Computed values

[PBEsol] ZrTiSi2 (space group #59), pressurized to 8 GPa: maximum first-shell bond length around zirconium = 2.976 Å, volumetric strain = -5.408 %
[r2SCAN+D4] GaAlSb2 (space group P3m1): atomic volume = 28.9 Å³ per atom
[PBEsol] wurtzite CdTe (space group #186), -3% equibiaxial strain in (0001): calculated direct band gap = 0.637 eV [experiment: CdTe (P63mc): band gap = 1.47 eV (film, UV-Vis absorption)]
[rVV10] TiSnS4 (space group #10): D(E) averaged from about 0.2 eV below to about 0.2 eV above E_F = 0.186 states/eV per atom
[PBE+U] KYMnO4 (space group #57): lattice constant a = 12.74 Å, b = 5.445 Å, c-axis lattice parameter = 5.365 Å
[PBE+U] Eu3AlSb3 (space group #64): atomic volume = 33.9 Å³ per atom
[PBEsol] VGe2 (space group #181), at the lattice parameters of VSi2: ⟨d_NN⟩ = 2.478 Å, average distance from the Ge site to its 10 nearest neighbors = 2.559 Å
[r2SCAN] Li4Co3OF8 (space group #8), +2% equibiaxial strain in (100): lattice constant a = 9.473 Å, b = 2.877 Å, c-axis lattice parameter = 11.51 Å, mass density = 4.032 g/cm3, ⟨d_NN⟩ = 2.010 Å, shortest bond length from F to its first coordination sphere = 1.946 Å
[LAK] GeSb2STe3, sheet (remark: doubtful): CBM depth below vacuum = 4.51 eV
[PET-OMat-S (machine-learned potential)] AuCu2Sn (space group #38), -0.5% equibiaxial strain in (001): atomic volume = 16.5 Å³ per atom
[rev-vdW-DF2] GaPbTe (space group #166), -1.5% equibiaxial strain in (0001): perpendicular strain ε_⊥ along the (0001) normal = 0.987 %
[PBE] GeSi2N4 (space group #6), uniaxially strained by -3% along [001], zero transverse strain (remark: doubtful): strain energy E_s = 11.61 meV/atom